When SrMgS2 (P4/mmm) is calculated with MACE-MPA-0 (machine-learned potential), the Voigt–Reuss–Hill shear modulus is 36.07 GPa, the VRH Young's modulus is 89.16 GPa, the single-crystal elastic constant C11 is 104.8 GPa, the single-crystal elastic constant C12 is 32.44 GPa, the single-crystal elastic constant C13 is 28.80 GPa and the single-crystal elastic constant C33 is 117.1 GPa.

When Na2Nb3S6Te (P-62m) is calculated with PET-OMAD-S (machine-learned potential), the Voigt–Reuss–Hill shear modulus is 19.70 GPa, the VRH Young's modulus is 53.93 GPa, the ν_VRH is 0.368, the polycrystalline longitudinal sound velocity is 4.647 km/s, the transverse wave speed cT in a polycrystalline solid is 2.121 km/s and the θD from the mean sound velocity is 260.6 K.

We ran PET-MAD-S 1.6+D3(BJ) (machine-learned potential) on W2S3Te (P-6m2) (P3m1 ordering, 15% unlike pairs) and found that its Voigt–Reuss–Hill shear modulus is 44.66 GPa, its VRH Young's modulus is 109.7 GPa, its maximum phonon frequency at Γ (simulation cell) is 427.0 cm-1, its configurational energy relative to the ordered P3m1 structure containing 20% unlike pairs is -1.260 meV/atom and its ν_VRH is 0.228.

We ran GFN1-xTB (tight binding) on In2Ga5As7 (R3m) and found that its Voigt–Reuss–Hill shear modulus is 24.42 GPa, its VRH Young's modulus is 64.29 GPa, its single-crystal elastic constant C11 is 92.98 GPa, its single-crystal elastic constant C12 is 40.46 GPa, its single-crystal elastic constant C13 is 37.38 GPa and its single-crystal elastic constant C33 is 109.0 GPa.

When SrCaSn2O6 (P4/mmm) is calculated with DFT-PBE, the Voigt–Reuss–Hill shear modulus is 83.63 GPa, the VRH Young's modulus is 210.7 GPa, the single-crystal elastic constant C11 is 283.8 GPa, the single-crystal elastic constant C12 is 78.37 GPa and the single-crystal elastic constant C13 is 76.15 GPa.

We ran rigid-ion Morse (force field) on Mg2SnGeO6 (R3) and found that its Voigt–Reuss–Hill shear modulus is 78.97 GPa, its VRH Young's modulus is 204.3 GPa, its single-crystal elastic constant C11 is 328.5 GPa, its single-crystal elastic constant C12 is 130.3 GPa, its single-crystal elastic constant C13 is 85.14 GPa and its single-crystal elastic constant C33 is 251.3 GPa.

When Mg2ZrTiO6 (P4/mmm) is calculated with rigid-ion Morse (force field), the Voigt–Reuss–Hill shear modulus is 93.13 GPa, the VRH Young's modulus is 237.5 GPa, the single-crystal elastic constant C11 is 299.7 GPa, the single-crystal elastic constant C12 is 147.7 GPa, the single-crystal elastic constant C13 is 79.77 GPa and the single-crystal elastic constant C33 is 372.4 GPa.

We ran MEAM (force field) on Mn2CoFe (P4/mmm) and found that its Voigt–Reuss–Hill shear modulus is 53.58 GPa, its VRH Young's modulus is 145.2 GPa, its single-crystal elastic constant C11 is 188.2 GPa, its single-crystal elastic constant C12 is 160.7 GPa, its single-crystal elastic constant C13 is 144.6 GPa and its single-crystal elastic constant C33 is 222.7 GPa.

When wurtzite CdSe is calculated with PET-OMat-S (machine-learned potential), the Voigt–Reuss–Hill shear modulus is 15.83 GPa, the VRH Young's modulus is 42.53 GPa, the single-crystal elastic constant C11 is 67.70 GPa, the single-crystal elastic constant C12 is 37.60 GPa, the single-crystal elastic constant C13 is 30.32 GPa and the single-crystal elastic constant C33 is 74.53 GPa. In the lab, CdSe (P63mc) shows a shear modulus of 15.29 GPa (polycrystal, 295 K, from pulse-echo speeds of sound), a Young's modulus of 50 GPa, a C11 of 74.1 GPa (hexagonal, single crystal, 298 K), a C12 of 45.16 GPa (hexagonal, single crystal, 298 K), a C13 of 39.3 GPa (at room temperature, on a single crystal) and a C33 of 83.6 GPa (hexagonal, single crystal, constant electric field).

When TiLi2 (P63/mmc) is calculated with SevenNet-0 (machine-learned potential), the Voigt–Reuss–Hill shear modulus is 15.55 GPa, the VRH Young's modulus is 43.40 GPa, the single-crystal elastic constant C11 is 88.77 GPa, the single-crystal elastic constant C12 is 59.47 GPa, the single-crystal elastic constant C13 is 58.32 GPa and the single-crystal elastic constant C33 is 90.41 GPa.

We ran PET-OMAD-S (machine-learned potential) on Cd5SeTe4 (R3m) and found that its Voigt–Reuss–Hill shear modulus is 13.79 GPa, its VRH Young's modulus is 37.23 GPa, its single-crystal elastic constant C11 is 63.46 GPa, its single-crystal elastic constant C12 is 31.53 GPa, its single-crystal elastic constant C13 is 28.40 GPa and its single-crystal elastic constant C33 is 68.52 GPa.

We ran PET-MAD-S 1.6 (machine-learned potential) on CsKFCl (P4/mmm) and found that its Voigt–Reuss–Hill shear modulus is 9.00 GPa, its VRH Young's modulus is 23.25 GPa, its single-crystal elastic constant C11 is 26.42 GPa, its single-crystal elastic constant C12 is 16.13 GPa, its single-crystal elastic constant C13 is 7.79 GPa and its single-crystal elastic constant C33 is 54.75 GPa.

We ran PET-OMat-S (machine-learned potential) on YV3O6 (R3) and found that its Voigt–Reuss–Hill shear modulus is 53.68 GPa, its VRH Young's modulus is 146.0 GPa, its single-crystal elastic constant C11 is 269.4 GPa, its single-crystal elastic constant C12 is 168.8 GPa, its single-crystal elastic constant C13 is 121.3 GPa and its single-crystal elastic constant C33 is 221.1 GPa.

When Hf3Si3N8 (R-3m) is calculated with PET-MAD-S 1.6 (machine-learned potential), the Voigt–Reuss–Hill shear modulus is 159.2 GPa, the VRH Young's modulus is 394.9 GPa, the single-crystal elastic constant C11 is 476.6 GPa, the single-crystal elastic constant C12 is 145.2 GPa, the single-crystal elastic constant C13 is 126.7 GPa and the single-crystal elastic constant C33 is 534.4 GPa.

When CSiO4 (F-43m) is calculated with SevenNet-l3i5 (machine-learned potential), the Voigt–Reuss–Hill shear modulus is 71.83 GPa, the VRH Young's modulus is 192.4 GPa, the single-crystal elastic constant C11 is 252.8 GPa, the single-crystal elastic constant C12 is 173.0 GPa, the single-crystal elastic constant C44 is 106.4 GPa and the ν_VRH is 0.339.

When SiC (Imm2) is calculated with GFN1-xTB (tight binding), the Voigt–Reuss–Hill shear modulus is 66.76 GPa, the VRH Young's modulus is 178.6 GPa, the ν_VRH is 0.337, the polycrystalline longitudinal sound velocity is 9.697 km/s, the transverse wave speed cT in a polycrystalline solid is 4.803 km/s and the θD from the mean sound velocity is 711.0 K. In the lab, SiC (P63mc) shows a Poisson's ratio of 0.17 (ceramic, X-ray elastic constant from (2.0.15) plane, sintered, textured, X-ray diffraction under bending). In the lab, SiC (phase not stated) shows a shear modulus of 168 GPa (298 K), a Young's modulus of 450 GPa (ceramic, 298 K), a longitudinal speed of sound of 11800 m/s, or 11.8 km/s (ceramic, 1.8% porosity), a transverse speed of sound of 7220 m/s (ceramic, sintered, high density plate, ultrasound) and a Debye temperature of 1200 K (298 K).

We ran SevenNet-0 (machine-learned potential) on Mn3Co2Al3 (P-6m2) and found that its Voigt–Reuss–Hill shear modulus is 38.16 GPa, its VRH Young's modulus is 102.0 GPa, its single-crystal elastic constant C11 is 155.1 GPa, its single-crystal elastic constant C12 is 99.79 GPa, its single-crystal elastic constant C13 is 54.26 GPa and its single-crystal elastic constant C33 is 212.9 GPa.

We ran SevenNet-l3i5 (machine-learned potential) on TiIr2NiSi4 (Pm) (remark: doubtful: it relaxed to a cell whose proportions differ from the given one's by over 8%) and found that its Voigt–Reuss–Hill shear modulus is 44.61 GPa, its VRH Young's modulus is 124.8 GPa, its ν_VRH is 0.399, its polycrystalline longitudinal sound velocity is 5.463 km/s, its transverse wave speed cT in a polycrystalline solid is 2.240 km/s and its θD from the mean sound velocity is 312.6 K.

When cubic perovskite MgSnO3 is calculated with DFT-PBE, the Voigt–Reuss–Hill shear modulus is 69.38 GPa, the VRH Young's modulus is 180.9 GPa, the single-crystal elastic constant C11 is 294.6 GPa, the single-crystal elastic constant C12 is 83.52 GPa and the single-crystal elastic constant C44 is 52.06 GPa.

We ran DFT-PBEsol on Ti2GeO6 (C2) and found that its Voigt–Reuss–Hill shear modulus is 12.30 GPa, its VRH Young's modulus is 25.73 GPa, its ν_VRH is 0.046, its polycrystalline longitudinal sound velocity is 3.010 km/s, its transverse wave speed cT in a polycrystalline solid is 2.077 km/s and its θD from the mean sound velocity is 261.1 K.

When MgCd4ZnTe6 (Cm) is calculated with PET-MAD-S 1.6+D3(BJ) (machine-learned potential), the Voigt–Reuss–Hill shear modulus is 13.78 GPa, the VRH Young's modulus is 37.15 GPa, the ν_VRH is 0.348, the polycrystalline longitudinal sound velocity is 3.289 km/s, the transverse wave speed cT in a polycrystalline solid is 1.589 km/s and the θD from the mean sound velocity is 165.6 K.

When PbHgF3 (R3c) is calculated with PET-MAD-S 1.6 (machine-learned potential), the Voigt–Reuss–Hill shear modulus is 9.93 GPa, the VRH Young's modulus is 27.74 GPa, the single-crystal elastic constant C11 is 76.23 GPa, the single-crystal elastic constant C12 is 59.58 GPa, the single-crystal elastic constant C13 is 30.76 GPa and the single-crystal elastic constant C33 is 44.92 GPa.

When MnFeCo6 (Fm-3m) is calculated with MEAM (force field), the Voigt–Reuss–Hill shear modulus is 79.42 GPa, the VRH Young's modulus is 210.7 GPa, the single-crystal elastic constant C11 is 272.1 GPa, the single-crystal elastic constant C12 is 166.7 GPa, the single-crystal elastic constant C44 is 104.6 GPa and the ν_VRH is 0.326.

We ran PET-OMat-S (machine-learned potential) on Al2TaNbO8 (Cm) and found that its Voigt–Reuss–Hill shear modulus is 77.80 GPa, its VRH Young's modulus is 203.6 GPa, its ν_VRH is 0.308, its polycrystalline longitudinal sound velocity is 7.355 km/s, its transverse wave speed cT in a polycrystalline solid is 3.872 km/s and its θD from the mean sound velocity is 560.6 K.

When Ga3NAs2 (Imm2) is calculated with PET-MAD-S 1.6 (machine-learned potential), the Voigt–Reuss–Hill shear modulus is 53.35 GPa and the VRH Young's modulus is 133.0 GPa.

We ran PET-MAD-S 1.6 (machine-learned potential) on CsCl-type MgPd and found that its Voigt–Reuss–Hill shear modulus is 30.72 GPa, its VRH Young's modulus is 82.91 GPa, its single-crystal elastic constant C11 is 106.3 GPa, its single-crystal elastic constant C12 is 84.67 GPa, its single-crystal elastic constant C44 is 59.67 GPa and its ν_VRH is 0.350.

We ran MACE-MPA-0 (machine-learned potential) on Ni3Cu3Sb2 (P-4m2) and found that its Voigt–Reuss–Hill shear modulus is 44.72 GPa, its VRH Young's modulus is 120.4 GPa, its single-crystal elastic constant C11 is 185.4 GPa, its single-crystal elastic constant C12 is 102.8 GPa, its single-crystal elastic constant C13 is 102.5 GPa and its single-crystal elastic constant C33 is 188.9 GPa.

When AuCu3-type ScIn3 (Pm-3m) is calculated with PET-OMat-S (machine-learned potential), the Voigt–Reuss–Hill shear modulus is 17.71 GPa, the VRH Young's modulus is 47.88 GPa, the single-crystal elastic constant C11 is 73.12 GPa, the single-crystal elastic constant C12 is 44.29 GPa, the single-crystal elastic constant C44 is 20.32 GPa and the ν_VRH is 0.352.

When In3GaAs4 (P-43m) is calculated with SevenNet-0 (machine-learned potential), the Voigt–Reuss–Hill shear modulus is 20.08 GPa, the VRH Young's modulus is 52.55 GPa, the single-crystal elastic constant C11 is 67.31 GPa, the single-crystal elastic constant C12 is 34.99 GPa, the single-crystal elastic constant C44 is 23.21 GPa and the ν_VRH is 0.309.

We ran MACE-MPA-0 (machine-learned potential) on K2VNbO6 (Fm-3m) and found that its Voigt–Reuss–Hill shear modulus is 105.4 GPa, its VRH Young's modulus is 261.6 GPa, its single-crystal elastic constant C11 is 337.1 GPa, its single-crystal elastic constant C12 is 84.03 GPa, its single-crystal elastic constant C44 is 93.21 GPa and its ν_VRH is 0.241.

We ran PET-OMat-S (machine-learned potential) on Ba2ScTaO6 (P4/mmm) and found that its Voigt–Reuss–Hill shear modulus is 90.84 GPa, its VRH Young's modulus is 224.5 GPa, its single-crystal elastic constant C11 is 288.4 GPa, its single-crystal elastic constant C12 is 85.18 GPa, its single-crystal elastic constant C13 is 78.26 GPa and its single-crystal elastic constant C33 is 223.8 GPa.

When NaAgSe (P4/nmm) is calculated with PET-OMat-S (machine-learned potential), the Voigt–Reuss–Hill shear modulus is 16.70 GPa, the VRH Young's modulus is 43.26 GPa, the single-crystal elastic constant C11 is 65.50 GPa, the single-crystal elastic constant C12 is 14.24 GPa, the single-crystal elastic constant C13 is 24.53 GPa and the single-crystal elastic constant C33 is 59.97 GPa.